First-principles data

Formula	Symmetry	System	lab value	Functional	Result
rock-salt HfC	Fm-3m	W substituting for Hf, 25% W	-	DFT (PBEsol)	lattice parameter along the a axis 4.525 Å; average distance from the impurity site to the 6 nearest atoms 2.262 Å; ΔV/V (per-atom volumes) -5.147 %
TaMoS2Te2	P-6m2	Sc substituting for Mo, 1 in 4	-	rev-vdW-DF2	lattice parameter along the a axis 3.435 Å; c-axis lattice parameter 13.01 Å; average distance from the impurity site to the 6 nearest atoms 2.566 Å; ΔV/V (per-atom volumes) 2.237 %
manganese bismuthide (MnBi)	P63/mmc	-	a = 4.3, c = 6.1 Å (NiAs type), density = 9040 kg/m³ (NiAs type)	DFT (PBE)	lattice parameter along the a axis 4.305 Å; c-axis lattice parameter 5.729 Å; theoretical density 9.534 g/cm3; mean nearest-neighbour distance 2.866 Å; minimum atomic pair distance r_min 2.864 Å
monoclinic zinc tungsten oxide	-	-	a = 4.699, b = 5.729, c = 4.937 Å (single crystal, 293 K, single-crystal X-ray diffraction, on the paper's own axes)	DFT (PBEsol)	lattice parameter along the a axis 4.665 Å; cell parameter along the b axis 5.715 Å; c-axis lattice parameter 4.908 Å
LiAg2	P-3m1	-	-	DFT (PBE)	lattice parameter along the a axis 2.935 Å; c-axis lattice parameter 6.836 Å
indium monoarsenide (InAs)	R-3m	Fe incorporated on the In sublattice, under +0.8% of biaxial strain in the (111) plane, 1 in 16	-	DFT (PBEsol)	lattice parameter along the a axis 4.030 Å; c-axis lattice parameter 9.624 Å; average distance from the impurity site to the 6 nearest atoms 2.355 Å; ΔV/V (per-atom volumes) -0.638 %
TiPtSe3Te	-	nanosheet	-	DFT (PBEsol)	lattice parameter along the a axis 3.615 Å; cell parameter along the b axis 6.027 Å; vertical height h between the lowest and highest atoms 3.390 Å
CoCu3	Cmcm	Au incorporated on the Cu sublattice (next to 2 Co and 10 Cu), 16.7% Au	-	DFT (PBEsol)	lattice parameter along the a axis 7.477 Å; cell parameter along the b axis 7.256 Å; c-axis lattice parameter 3.515 Å; average distance from the impurity site to the 12 nearest atoms 2.613 Å; ΔV/V (per-atom volumes) 7.151 %
WC-type niobium(III) nitride	-	-	a = 2.95 Å (WC type, Nb-rich limit of homogeneity range)	DFT (PBE)	lattice parameter along the a axis 2.960 Å; c-axis lattice parameter 2.881 Å
Bi2Sb2Se3Te3	P-1	P substituting for Se (3-fold site), 1 in 9	-	DFT (PBEsol)	lattice parameter along the a axis 4.149 Å; cell parameter along the b axis 7.226 Å; c-axis lattice parameter 10.23 Å; average distance from the impurity site to the 3 nearest atoms 2.685 Å; ΔV/V (per-atom volumes) -1.055 %
trigonal Se	P3221	Br substituting for Se, 1 in 27	-	PBE+D3(BJ)	lattice parameter along the a axis 4.048 Å; c-axis lattice parameter 5.264 Å; average distance from the impurity site to the 2 nearest atoms 2.840 Å; ΔV/V (per-atom volumes) -1.025 %
CrAlO2Cl2	Pmm2	Mn substituting for Cr, 1 in 4	-	rev-vdW-DF2	lattice parameter along the a axis 3.189 Å; cell parameter along the b axis 3.736 Å; c-axis lattice parameter 7.777 Å; average distance from the impurity site to the 4 nearest atoms 2.020 Å; ΔV/V (per-atom volumes) 0.394 %
NbSeSBr2	C2/m	P incorporated on the S sublattice, 1 in 6	-	PBE+D3(BJ)	lattice parameter along the a axis 6.577 Å; cell parameter along the b axis 11.63 Å; c-axis lattice parameter 6.776 Å; mean distance between the dopant and the closest atom 2.225 Å; ΔV/V (per-atom volumes) -0.094 %
bismuth antimonate (BiSbO4)	Cmmm	-	-	DFT (PBE)	lattice parameter along the a axis 7.195 Å; cell parameter along the b axis 7.434 Å; c-axis lattice parameter 3.309 Å; theoretical density 7.406 g/cm3; mean nearest-neighbour distance 2.073 Å; average nearest-neighbor distance around Sb (CN = 6) 2.057 Å
ordered Sn0.2Si0.8C	R3m	-	-	DFT (PBE)	lattice parameter along the a axis 3.196 Å; c-axis lattice parameter 39.48 Å
Si2CGe	P3m1	As incorporated on the C sublattice, 1 in 9	-	DFT (PBE)	lattice parameter along the a axis 3.565 Å; c-axis lattice parameter 5.966 Å; average distance from the impurity site to the 4 nearest atoms 2.502 Å; ΔV/V (per-atom volumes) 5.471 %